Simulation summary

Cd3ZnS4 (P3m1, #156) by hybrid DFT (HSE06) -> calculated widest gap near the Fermi level 2.269 eV, calculated gap between filled and empty levels 2.269 eV
scheelite-type HfGeO4, arsenic replacing germanium, dopant: As, 25% by hybrid DFT (HSE06) -> calculated widest gap near the Fermi level 2.737 eV, calculated gap between filled and empty levels 1.682 eV, net spin moment of the cell 1 μB, largest spin moment on one atom 0.189 μB
CsLaS2 (R-3m, #166), arsenic replacing sulfur, substituted fraction x = 1/14 by hybrid DFT (HSE06) -> calculated widest gap near the Fermi level 1.278 eV, calculated gap between filled and empty levels 1.005 eV, net spin moment of the cell 1 μB, largest spin moment on one atom 0.341 μB
Al8P5As3 (Cm, #8), selenium replacing phosphorus (site 3 of 4), substituted fraction x = 1/10 by hybrid DFT (HSE06) -> calculated widest gap near the Fermi level 2.259 eV, calculated gap between filled and empty levels 0.000 eV
LaHS2 (P21/m), neutral S vacancy (next to 4 La), 32-atom cell by hybrid DFT (HSE06) -> calculated widest gap near the Fermi level 2.955 eV, calculated gap between filled and empty levels 0.280 eV, net spin moment of the cell 0.000 μB, largest spin moment on one atom 0.012 μB
Rb2PtAs2 (C2/c, #15), neutral native platinum interstitial, 30-atom host supercell by hybrid DFT (HSE06) -> calculated widest gap near the Fermi level 1.127 eV, calculated gap between filled and empty levels 1.127 eV
CsK2Br3 (P-3m1), Cl substituting for Br (next to 6 K), 1 in 12 by hybrid DFT (HSE06) -> calculated widest gap near the Fermi level 5.427 eV, calculated gap between filled and empty levels 5.427 eV
NaLaTl2I6 (R3, #146) by HISS -> calculated widest gap near the Fermi level 4.369 eV, calculated gap between filled and empty levels 4.369 eV
alpha-PbO2-type SnO2 (Pbcn), Li substituting for Sn, 1 in 16 by r2SCAN+rVV10 (remark: doubtful) -> calculated widest gap near the Fermi level 1.072 eV [measured: SnO2 (Pbcn): band gap = 3.74 eV (film, optical transmission)]
Mo3S5Te, selenium replacing sulfur (site 3 of 5) in a sheet, substituted fraction x = 1/15 by GW (G0W0 from r2SCAN) -> calculated widest gap near the Fermi level 2.344 eV, calculated gap between filled and empty levels 2.344 eV
BaSi4O9 (P-6c2) by DD-RSH-CAM -> calculated widest gap near the Fermi level 8.571 eV, calculated gap between filled and empty levels 8.571 eV
Cd4Zn2Se5Te (P3m1, #156) by hybrid DFT (HSE06) -> calculated widest gap near the Fermi level 0.776 eV, calculated gap between filled and empty levels 0.776 eV
GeSi13 (R3, #146), neutral hydrogen at an interstitial site, 28-atom host supercell by optB88-vdW -> calculated widest gap near the Fermi level 0.673 eV, calculated gap between filled and empty levels 0.000 eV
K2Ag2ZrTe4 (C222) by DD-RSH-CAM -> calculated widest gap near the Fermi level 2.457 eV, calculated gap between filled and empty levels 2.457 eV
MgZn3S2Te2 (Pm) by hybrid DFT (HSE06) -> calculated widest gap near the Fermi level 1.638 eV, calculated gap between filled and empty levels 1.638 eV
ZrS2Br2, antimony replacing sulfur (site 1 of 2) in a sheet, dopant: Sb, 25% by hybrid DFT (HSE06) -> calculated widest gap near the Fermi level 0.964 eV, calculated gap between filled and empty levels 0.964 eV, net spin moment of the cell 1 μB, largest spin moment on one atom 0.177 μB